First-principles data

TiMn$_{2}$Se$_{6}$ in P$\bar{3}$m1, P = 3 GPa
functional: rev-vdW-DF2
atomic volume: 19.1 Å^3/atom

Cs2 Se4 U1 in I4/mmm
functional: r²SCAN
atomic volume: 38.1 Å^3/atom

ZrCoNi$_{2}$Al$_{4}$ in P4/mmm
functional: PET-OMat-S (machine-learned potential)
atomic volume: 13.9 Å^3/atom

MgIn$_{2}$SnN$_{4}$ in Pmm2
functional: HSE
atomic volume: 14.0 Å^3/atom

ZrTa$_{3}$Pt$_{2}$Ge$_{4}$ in P1, ordering with P1 symmetry, 50% of pairs unlike
functional: r²SCAN
atomic volume: 16.9 Å^3/atom

Ta5Pd in C2/m
functional: PET-OMAD-S (machine-learned potential)
atomic volume: 17.2 Å^3/atom

TiNi$_{2}$Pd in P4/mmm
functional: SevenNet-0 (machine-learned potential)
remark: doubtful: it relaxed to a cell whose proportions differ from the given one's by over 8%
atomic volume: 12.8 Å^3/atom

Cd$_{3}$Be$_{3}$Se$_{2}$Te$_{4}$ in Cm
functional: GGA-PBEsol
atomic volume: 25.7 Å^3/atom

Fe$_{3}$Co$_{2}$Al$_{3}$ in R3m, P = 9 GPa
functional: EAM (force field)
atomic volume: 12.0 Å^3/atom

C7H6P2 in P21
functional: rVV10
remark: doubtful: the cell isn't fully relaxed
atomic volume: 11.7 Å^3/atom

CsNaZnS$_{2}$ in C2/c
functional: MACE-MPA-0+D3(BJ) (machine-learned potential)
atomic volume: 25.9 Å^3/atom

Ti$_{4}$CoAl$_{3}$ in Cm, under biaxial strain of +1% in the (001) plane
functional: PET-OMat-S (machine-learned potential)
atomic volume: 15.7 Å^3/atom

Ti$_{4}$Mo$_{3}$ in C2/m, under biaxial strain of -1.5% in the (100) plane
functional: GGA-PBEsol
atomic volume: 15.4 Å^3/atom

SeOCl$_{2}$ in Pca2$_{1}$
functional: DFT-LDA
atomic volume: 19.2 Å^3/atom

ordered Cs$_{0.5}$Na$_{0.5}$BiTi$_{2}$O$_{6}$ in Amm2
functional: MACE-MPA-0 (machine-learned potential)
atomic volume: 14.7 Å^3/atom

Ca$_{2}$Ga$_{2}$O$_{5}$ in Ima2, under biaxial strain of -2% in the (001) plane
functional: GGA-PBEsol
atomic volume: 11.8 Å^3/atom

CeAuGe in P6$_{3}$mc
functional: PET-OMat-S (machine-learned potential)
atomic volume: 23.0 Å^3/atom
experimental value: volume = 22.79 Å³/atom (diffraction)

Ru$_{2}$RhNi$_{2}$Pt$_{5}$ in R$\bar{3}$m
functional: GGA-PBEsol
atomic volume: 13.9 Å^3/atom

NiIrGe$_{2}$ in P2$_{1}$/m
functional: HSE
atomic volume: 14.0 Å^3/atom

Ga$_{3}$As$_{2}$Sb in Immm
functional: GGA-PBEsol
atomic volume: 20.1 Å^3/atom

ordered PdTe$_{0.5}$Se$_{0.5}$S in P1, under biaxial strain of -0.5% in the (001) plane
functional: r²SCAN
atomic volume: 23.0 Å^3/atom

InGaP2 in P3m1, -1.5% biaxial strain in the (0001) plane
functional: PET-OMat-S (machine-learned potential)
atomic volume: 23.1 Å^3/atom

Ca$_{3}$Ni$_{7}$SiGe in R$\bar{3}$m, ordering with R$\bar{3}$m symmetry, 100% of pairs unlike
functional: r²SCAN
atomic volume: 14.8 Å^3/atom

fcc argon in Fm$\bar{3}$m
functional: DFT-LDA
atomic volume: 30.0 Å^3/atom